compound & symmetry & case & observed & method & remark & result \\
\hline
Y2Se3 & C2/c & (010) surface, 18.0 Å film & - & HSE06 & - & calculated smallest direct gap 2.393 eV \\
ordered Ta0.4Nb0.6Ru & P2/m, No. 10 & - & - & r2SCAN+SOC & - & density of states within about 0.4 eV of the Fermi level 0.559 states/eV per atom \\
MgMnTeSe & Pmm2, No. 25 & - & - & SCAN+rVV10 & - & volume 29 Å³/atom \\
CuInGeO4 & Cc, No. 9 & Cr(Ge), 1/4 substitution & - & MGGAC & doubtful: differences from other cells or methods may come from unequal k-meshes, smearings or other settings & largest spin moment on one atom 1.978 μB \\
Rh3PtGa2 & P2/m, No. 10 & neutral Ga(Pt), pure-element reservoirs, 24-atom supercell & - & optB86b-vdW & doubtful: it includes the strain energy of another functional's geometry & defect formation energy -0.9 eV \\
ZnCN2 & C2 & Zr substituting for Zn, 1 in 8 & undoped ZnCN2 (I-42d): band gap = 4.32 eV (indirect gap) & HSE06 & - & calculated widest gap near the Fermi level 2.370 eV; calculated gap between filled and empty levels 2.370 eV \\
MnRhSb & F-43m & - & - & HSE06 & - & calculated band gap 0.0 eV \\
FeIn2Se4(101) slab & I-42m, No. 121 & film thickness 10.3 Å & - & PBEsol & - & net moment 0.6 μB/atom \\